rhombohedral Al$_{2}$PSb in R3m, no. 160, uniaxially strained by -3% along [0001] / GW (G0W0 from PBE) / calculated band gap 1.14 eV
rhombohedral Cu$_{2}$NbO$_{6}$Ta in R3, no. 146 / GW (G0W0 from PBE) / calculated band gap 1.00 eV
In6WO12 in R-3, -1% uniaxial strain along [11-20] / HSE06@PBE / calculated band gap 3.60 eV
tetragonal Li$_{4}$NbO$_{4}$ in I4/m, no. 87, uniaxially strained by +3% along [100] / DFT (PBEsol) / calculated band gap 0.00 eV
orthorhombic CoNi$_{2}$Si$_{6}$ in Immm, no. 71, uniaxially strained by +1% along [100] / DFT (PBEsol) / calculated band gap 0.00 eV
hexagonal CdPbSc$_{4}$ in P-6m2, no. 187, uniaxially strained by +3% along [1-100] / MS2 / calculated band gap 0.00 eV
WMo2NbSe8 in P-6m2 / DFT (PBEsol) / calculated band gap 0.00 eV
AlB2-type HfB2 in P6/mmm, -1.5% uniaxial strain along [0001] / r2SCAN meta-GGA / calculated band gap 0.00 eV; vs expt.: unstrained HfB2 (P6/mmm): band gap = 0 eV (a metal, no gap)
Cu2SeTe in P-6m2, -0.8% uniaxial strain along [0001] / DFT (PBE) / calculated band gap 0.00 eV
rhombohedral Li$_{2}$MnO$_{8}$Ta$_{3}$ in R3m, no. 160 / HSE06 hybrid DFT / calculated band gap 0.00 eV
monoclinic Cd$_{2}$MgO$_{6}$Zn$_{3}$ in Cm, no. 8 / DFT (PBEsol) / calculated band gap 0.47 eV
NiCu in Amm2 / DFT (PBEsol) / calculated band gap 0.00 eV
monoclinic GeO$_{7}$Sc$_{2}$Si in Cm, no. 8 / HSE06 hybrid DFT / calculated band gap 6.47 eV
trigonal YbMg2SbBi in P3m1, under uniaxial strain of -0.75% in the [0001] direction / HSE06 hybrid DFT (remark: 4f levels left out) / calculated band gap 1.12 eV
trigonal GeSi in P3m1, no. 156 / B3PW91 / calculated band gap 1.48 eV; vs expt.: Si0.5Ge0.5 (alloy, amorphous): optical gap = 1.43 eV (film, hydrogenated a-Si,Ge:H, about 50 at.% Ge, magnetron sputtered, Tauc plot)
rock-salt BrLi in Fm-3m, no. 225 / DFT-LDA / calculated band gap 5.14 eV; vs expt.: band gap = 7.6 eV